Calculated properties

With GGA-PBE, we obtain for cadmium mercury zinc selenide (CdHgZnSe3) [P3m1] a polycrystalline shear modulus in the Voigt-Reuss-Hill approximation of 16.55 GPa, a modulus of elasticity (Hill average) of 44.39 GPa, an elastic constant C11 of 67.71 GPa, an elastic constant C12 of 37.09 GPa, an elastic constant C13 of 31.34 GPa and an elastic constant C33 of 85.09 GPa.

Calculations on Mg3Zr2O7 [I4/mmm] with rigid-ion Morse (force field) (remark: without LO-TO splitting) yield a highest Γ-point phonon frequency of 946 cm-1.

Calculations on ordered SrHf0.5Ti0.5O3 [Amm2] with GGA-PBE (remark: doubtful: it includes the strain energy of another functional's geometry) yield an E_form of -3.3 eV per atom.

Calculations on BiScO3 (bismuth scandium oxide) [P4mm] (at 4 gigapascals) with GGA-PBEsol yield a change in cell volume of -4.168 %.

Calculations on ZrLaNO2 [Pmma] (at 10 gigapascals) with r²SCAN yield a CBM effective mass of 0.53 m₀.

Calculations on wurtzite gallium monoarsenide with LDA yield a polycrystalline shear modulus in the Voigt-Reuss-Hill approximation of 45.23 GPa, a modulus of elasticity (Hill average) of 112.8 GPa, a total energy per atom referenced to the zinc-blende (B3) structure of 11.88 meV/atom, a Poisson's ratio from the Hill-averaged bulk and shear moduli of 0.247 and a Vickers hardness predicted by an empirical model of 6.830 GPa. Experiment gives GaAs (F-43m) a Young's modulus of 119 GPa (single crystal), a Poisson's ratio of 0.25 and a Knoop hardness of 750 kgf/mm² (50 g load). Experiment gives GaAs (phase not stated) a shear modulus of 46.6 GPa (isotropic average).

With GGA-PBEsol, we obtain for zircon-type hafnium(IV) silicate (strained +3% in shear between [110] and [001]) a strain energy of 3.350 meV/atom and a shear stress τ of 3.370 GPa.

With EAM (force field), we obtain for the Mo-Co-Cu compound Mo6CoCu [Pm-3] a polycrystalline shear modulus in the Voigt-Reuss-Hill approximation of 95.64 GPa, a modulus of elasticity (Hill average) of 247.4 GPa, an elastic constant C11 of 384.5 GPa, an elastic constant C12 of 107.4 GPa, an elastic constant C44 of 74.35 GPa and a Poisson's ratio from the Hill-averaged bulk and shear moduli of 0.293.

With r²SCAN, we obtain for ordered Si0.5Ge0.5 [Ama2] (uniaxially strained by -2% along [010]) a calculated minimum direct energy gap of 0.461 eV.

Calculations on zinc-blende ZnSe [F-43m] ((111) plane strained biaxially by +1%) with HSE06@PBE yield a calculated Eg of 2.0 eV. Experiment gives unstrained ZnSe (F-43m) a band gap of 2.7 eV (bulk).

Calculations on Cd2B2O5 (cadmium pyroborate) [P-1] with GGA-PBE yield a lattice parameter along the a axis of 3.525 Å, a cell parameter along the b axis of 6.467 Å, a unit cell dimension c of 10.07 Å, a density of 4.915 g/cc and an average nearest-neighbor distance ⟨dNN⟩ of 1.567 Å. As measured, Cd2B2O5 (P-1) has a = 3.449, b = 6.36, c = 9.95 Å (X-ray structure determination, on the paper's own axes).

With PET-OMat-S (machine-learned potential), we obtain for Li2PbSrH6 [P4/mmm] an E_form of -0.2 eV per atom.